crystal & space group & system & observed & theory & remark & result \\
\hline
(100)-oriented orthorhombic CuInTe2 surface & Pmn2_1, #31 & d_slab = 11.0 Å & - & DFT-PBEsol & - & surface energy γ 0.3 J m⁻² \\
scheelite-type BaWO4 & - & Ga-for-W substitution, substituted fraction x = 1/4 & - & DFT-r2SCAN & - & calculated largest Eg near the Fermi energy 3.550 eV; calculated E_LUMO − E_HOMO 0.190 eV \\
monoclinic Hf2PtSe4Te2 & Cm, #8 & atomically thin sheet, 1L nanosheet & - & HSE06+D3 & doubtful & electron affinity (EA) 4.4 eV \\
CsAuClF2 & C2/m & (100) surface, 9.4 Å film & - & DFT-PBEsol & - & VBM depth below vacuum 5.8 eV \\
orthorhombic V3B2 & Cmcm, #63 & - & V3B2 (P4/mbm): volume 10.02 Å³/atom (diffraction) & DFT-r2SCAN & - & mean atomic volume 10 Å³ per atom \\
SrInBF6 & P1 & sheet, 2 layers & - & DFT-HSE06 & doubtful & orientationally averaged effective hole mass (harmonic average) 2.319 m₀ \\
monoclinic Pt3Ni5GeSi3 & Pm, #6 & neutral Ge-on-Si antisite defect (next to 6 Ni and 3 Pt), 24-atom host supercell & - & DFT-PBEsol & - & DOS near EF (about ±0.4 eV) 0.261 states/eV per atom \\
(11-20)-oriented rhombohedral In3Te2 surface & R-3m, #166 & d_slab = 4.3 Å & - & DFT-PBEsol & - & vacuum work function 4.8 eV \\
tetragonal PdCuAl2 & P4/mmm, #123 & neutral Cu-on-Al antisite defect, 32 atoms per supercell, pure elements as reference & - & DFT-PBEsol & doubtful & E_f 0.4 eV \\
kesterite Cu2ZnSnSe4 & I-4, #82 & Sc-for-Sn substitution, substituted fraction x = 1/5 & undoped Cu2ZnSnSe4 (kesterite, I-4): band gap 1.0 eV (approximate value) & r²SCAN+D3(BJ)-ATM & - & calculated largest Eg near the Fermi energy 0.350 eV; calculated E_LUMO − E_HOMO 0.000 eV \\
monoclinic In2Al2AsSb3 & Pm, #6 & neutral As-on-Al antisite defect (next to 1 As and 3 Sb), 32-atom host supercell & - & r²SCAN+rVV10 & - & calculated E_LUMO − E_HOMO 0.194 eV \\
trigonal Ni2In3 & P-3m1, #164 & Sc-for-Ni substitution, 16.7% Sc doping & - & PBEsol+DMFT & - & maximum PM-phase persistent d-shell moment 0.041 μB; maximum equal-time d-shell moment 0.973 μB \\
Ca2HfZrSb4 & P2/m & neutral Sb-on-Hf antisite, 32-atom cell & - & DFT-r2SCAN & - & DOS near EF (about ±0.4 eV) 0.208 states/eV per atom \\
(001)-oriented monoclinic Pt5Ge2 surface & C2/c, #15 & d_slab = 11.1 Å & - & DFT-r2SCAN & - & DOS near EF (about ±0.2 eV) 0.481 states/eV per atom \\
rhombohedral PbSnSe2 & R-3m, #166 & - & - & r²SCAN+SOC & doubtful: it includes the strain energy of another functional's geometry & ΔHf -0.5 eV/atom \\
rhombohedral LaZnPO & R-3m, #166 & Al-for-Zn substitution, substituted fraction x = 1/8 & undoped LaZnPO (phase not stated): optical gap 1.7 eV (direct allowed; weak absorption tail below 3 eV, assigned with bulk data and calculations, optical absorption) & DFT-HSE06 & - & calculated largest Eg near the Fermi energy 1.749 eV; calculated E_LUMO − E_HOMO 0.000 eV \\
monoclinic Cd2Hg2STe3 & Cm, #8 & - & - & DFT-PBEsol & - & Hill-averaged shear modulus GH 14.08 GPa; Young's modulus (Voigt–Reuss–Hill average) 38.20 GPa; polycrystalline Poisson's ratio ν (Hill average) 0.357 \\
Ruddlesden-Popper K3Ni2F7 & - & - & - & r²SCAN+rVV10 & not the ground state & largest atomic spin magnetic moment 1.772 μB \\
MnCoPd2Ni8 & P-1 & - & - & DFT-PBEsol & - & density 9.711 g/cm3; average nearest-neighbor distance 2.461 Å; a 5.089 Å; cell length b 5.567 Å; c lattice constant 5.680 Å; average distance from Co to its 12 nearest neighbors 2.526 Å \\
tetragonal Ga2PSb & I-42d, #122 & As-for-P substitution, substituted fraction x = 1/10 & - & DFT-HSE06 & - & calculated largest Eg near the Fermi energy 1.548 eV; calculated E_LUMO − E_HOMO 1.548 eV \\
(010)-oriented monoclinic GaAl2N3 surface & Cc, #9 & d_slab = 4.7 Å & - & r²SCAN+rVV10+SOC & - & VBM depth below vacuum 5.5 eV \\
Ca2ZnNSb & P4/mmm & - & - & DFT-PBEsol & - & C33 136.5 GPa; C44 60.90 GPa; polycrystalline Poisson's ratio ν (Hill average) 0.218; isotropic aggregate VP 5.319 km/s; speed of sound (shear waves, polycrystal) 3.192 km/s; elastic Debye temperature θD 390.1 K \\
orthorhombic Sn2GeSi9 & Pmm2, #25 & neutral Si-on-Ge antisite defect, 48-atom host supercell & - & DFT-r2SCAN & - & calculated E_LUMO − E_HOMO 0.170 eV \\
monoclinic PdSnSe4 & C2/m, #12 & atomically thin sheet, 1L nanosheet & - & rVV10 & - & VBM depth below vacuum 5.7 eV \\
(010)-oriented orthorhombic MnFeB2 surface & Amm2, #38 & d_slab = 7.2 Å & - & r²SCAN+rVV10 & - & surface energy γ 3.6 J m⁻² \\
Ca3V2O8 & C2/m & Hf substituting for V, 1 in 8 & undoped Ca3V2O8 (R3c): optical gap 3.55 eV (powder, UV-vis diffuse reflectance onset) & DFT-HSE06 & - & calculated largest Eg near the Fermi energy 3.005 eV; calculated E_LUMO − E_HOMO 2.123 eV; net spin magnetisation per cell 1 μB; largest atomic spin magnetic moment 0.785 μB \\
orthorhombic LaO2 & Immm, #71 & Ti-for-La substitution, substituted fraction x = 1/10 & - & DFT-r2SCAN & - & net spin magnetisation per cell 1 μB; largest atomic spin magnetic moment 0.216 μB \\
cubic Laves phase TiCr2 & - & vanadium-for-Ti substitution, substituted fraction x = 1/8 & - & DFT-r2SCAN & - & a 6.803 Å; mean dopant-site bond length (CN = 16) 2.841 Å; change in average atomic volume -0.877 % \\
Hf3TiAl8 & R3m & Sc substituting for Ti, 1 in 4 & - & OFR2 & - & DOS near EF (about ±0.4 eV) 0.385 states/eV per atom \\
monoclinic Gd2CuPtAl8Ge4 & C2/m, #12 & - & - & DFT-r2SCAN & - & ΔHf -0.6 eV/atom \\
Nb5W3 & P4/mmm & (110) surface, 9.1 Å film & - & r²SCAN+SOC & - & vacuum work function 4.6 eV \\
Bi4S3Se3 & Pmc21 & (110) surface, 7.8 Å film & - & DFT-PBEsol & - & calculated band gap Eg 1.1 eV \\